How well do first-principles methods describe C3H9O3NS (P212121)?

Volume. Calculations give 8.35 Å³/atom with r2SCAN+D4 and 8.23 Å³/atom with r2SCAN+rVV10. In the lab it is 8.73 Å³/atom (295 K, diffraction).